First-principles data

Q: What does GGA-PBEsol give for spinel Co$_2$O$_4$Ti in Fd-3m (at p = 10 GPa)?
A: The volume is 10 Å³/atom.

Task: estimate the LDA result for a free-standing 2D crystal of B$_2$InN$_3$ (uniaxial strain of +1.5% in the sheet plane, transverse to the shortest primitive vector).
Answer: ionization potential 5.5 eV

Task: estimate the PET-OMAD-S (machine-learned potential) result for a sheet of WMoS2Se2 (+3.2% biaxial strain in its plane).
Answer: energy relative to the unstrained cell 29.01 meV/atom and mean in-plane stress, positive in tension 4.561 N/m

Q: What does GGA-PBEsol give for rhombohedral GeMnSeTe in R3m (remark: not the ground state)?
A: The density is 6.261 g/cm³, the mean distance to the nearest neighbour is 2.752 Å, the lattice constant a is 3.971 Å, the lattice constant c is 19.47 Å and the mean distance from the Mn site to its 3 nearest neighbours is 2.658 Å.

Task: estimate the GGA-PBE result for triclinic Al$_2$BGaN$_4$ in P1 (remark: doubtful: the cells may differ in a second way, such as a distortion that only some of them made, so their differences needn't come from the stated change).
Answer: hole mass (harmonic mean over directions) 2.130 m_e and energy relative to the Pm order -29.06 meV/atom

Task: estimate the PET-MAD-S 1.6 (machine-learned potential) result for monoclinic Al$_3$AsP$_2$ in Cc.
Answer: formation energy -0.7 eV/atom

Task: estimate the LDA result for trigonal MgZn$_5$O$_6$ (magnesium zinc oxide) in P31m ((0001) biaxial strain, ε = -2.25%).
Answer: electron effective mass 0.18 m_e

Q: What does GGA-PBEsol give for monoclinic InGaTe$_3$ (indium gallium telluride) in C2/m?
A: The density is 6.165 g/cm³, the mean distance to the nearest neighbour is 2.779 Å, the lattice constant a is 18.06 Å, the lattice constant b is 4.301 Å, the lattice constant c is 8.110 Å and the β of the conventional cell is 104.0 °.

Q: What does MS2 give for tetragonal CaAl$_2$HfO$_6$ (calcium aluminum hafnium oxide) in P4/mmm?
A: The hole mass (harmonic mean over directions) is 0.814 m_e.

Q: What does GW (G0W0@PBE) give for cubic O$_3$SrTi?
A: The theoretical band gap is 3.4 eV.
In experiments on it, the band gap is 3.2 eV (cubic perovskite).

Q: What does MACE-MPA-0+D3(BJ) (machine-learned potential) give for orthorhombic HfTi$_3$O$_8$ (hafnium titanium oxide) in Immm (uniaxial strain ε = -1% along [010])?
A: The volume is 11 Å³/atom.

Task: estimate the GGA-PBEsol result for Fe2Ni2O in Cmmm (+1.5% uniaxial strain along [001]).
Answer: lattice constant a 6.176 Å, lattice constant b 6.533 Å, lattice constant c 2.634 Å, density 7.657 g/cm³, mean distance to the nearest neighbour 1.968 Å and shortest distance from Ni to its first shell of neighbours 1.914 Å

Task: estimate the optB86b-vdW result for monoclinic NbTi$_3$O$_8$ (niobium titanium oxide) in P2/m (remark: doubtful: it includes the strain energy of another functional's geometry).
Answer: energy relative to the C2/m structure -4.93 meV/atom

Q: What does AM05 give for monoclinic Bi$_3$Br$_3$Sb$_4$ in C2/m?
A: The density of states within about 0.2 eV of the Fermi level is 0.543 states/eV per atom.

Q: What does GGA-PBE give for orthorhombic TiTaAl$_4$ intermetallic in Amm2 ((010) biaxial strain, ε = +1%)?
A: The volume is 16 Å³/atom.

Q: What does LDA give for orthorhombic MnFe$_2$Au intermetallic in Pmm2 (remark: not the ground state)?
A: The magnetic moment is 2.2 μB/atom.

Q: What does SevenNet-l3i5 (machine-learned potential) give for LaGdCuO4 in Cmmm?
A: The volume is 14 Å³/atom.

Q: What does r²SCAN give for LuPb2AsO6 in P4/mmm (at 20 GPa) (remark: doubtful)?
A: The shortest distance from O to its first shell of neighbours is 1.679 Å.

Q: What does PBE+D3(BJ) give for WReS$_{3}$Te in P3m1, #156?
A: The formation energy is -0.4 eV/atom.

Q: What does PET-OMat-S (machine-learned potential) give for orthorhombic C$_2$Ge$_2$Si$_3$Sn in Amm2?
A: The volume is 17 Å³/atom.

Task: estimate the GGA-PBEsol result for trigonal HfMo$_2$N$_3$ (hafnium molybdenum nitride) in P-3m1 (remark: doubtful).
Answer: lattice constant c 17.16 Å and mean distance from the Hf site to its 6 nearest neighbours 2.242 Å

Q: What does GGA-PBEsol give for hexagonal Sc$_2$O$_3$ (scandium oxide) in P6/mmm (using the Y$_2$O$_3$ cell parameters)?
A: The mean distance to the nearest neighbour is 2.275 Å and the mean distance from the Sc site to its 6 nearest neighbours is 2.275 Å.

Q: What does vdW-DF-cx give for CInNb$_2$ MAX phase in P6$_3$/mmc?
A: The volume is 16 Å³/atom.

Task: estimate the GGA-PBEsol result for monoclinic NaN$_3$ (sodium nitride) in C2/m.
Answer: electron effective mass 1.08 m_e

Q: What does PET-OMat-S+D3(BJ) (machine-learned potential) give for trigonal Ga$_4$S$_3$Se in P3m1?
A: The volume is 22 Å³/atom.

Task: estimate the GGA-PBEsol result for orthorhombic Au$_2$O$_3$ (gold oxide) in Fdd2 (uniaxial strain ε = +0.8% along [001]).
Answer: volume 13 Å³/atom
In experiments on unstrained Au2O3 (Fdd2), the volume is 12.95 Å³/atom (diffraction).

Task: estimate the PW91 result for trigonal C$_2$Hf$_5$N$_4$Ti in P-3m1 (remark: doubtful: it includes the strain energy of another functional's geometry).
Answer: formation energy -1.5 eV/atom

Task: estimate the GGA-PBEsol result for α-CTa2 in P-3m1.
Answer: bulk modulus 274 GPa

Task: estimate the r²SCAN result for AlNbRu6 in P4/mmm (+1.2% biaxial strain in the (001) plane).
Answer: strain normal to the (001) plane -1.645 %

Task: estimate the SevenNet-l3i5 (machine-learned potential) result for Zn4SnSiO8 in F-43m.
Answer: formation energy -1.6 eV/atom

Task: estimate the GGA-PBEsol result for FeCo3 in Pmm2 (+1% biaxial strain in the (001) plane).
Answer: lattice constant a 2.492 Å, lattice constant b 4.088 Å, lattice constant c 4.231 Å, density 8.964 g/cm³, mean distance to the nearest neighbour 2.448 Å and shortest distance from Co to its first shell of neighbours 2.442 Å

Task: estimate the PET-MAD-S 1.6 (machine-learned potential) result for rhombohedral KYS$_2$ (potassium yttrium sulfide) in R-3m.
Answer: elastic constant C44 29.39 GPa, Poisson's ratio (Hill average) 0.223, longitudinal speed of sound in a polycrystal 5.350 km/s, transverse speed of sound in a polycrystal 3.193 km/s and elastic Debye temperature 355.6 K